NH4B11O16(OH)2 (C2/c): calculated and measured properties

Volume: calculated: r2SCAN+rVV10 9.95 Å³/atom | experiment: 10.35 Å³/atom (296 K, diffraction)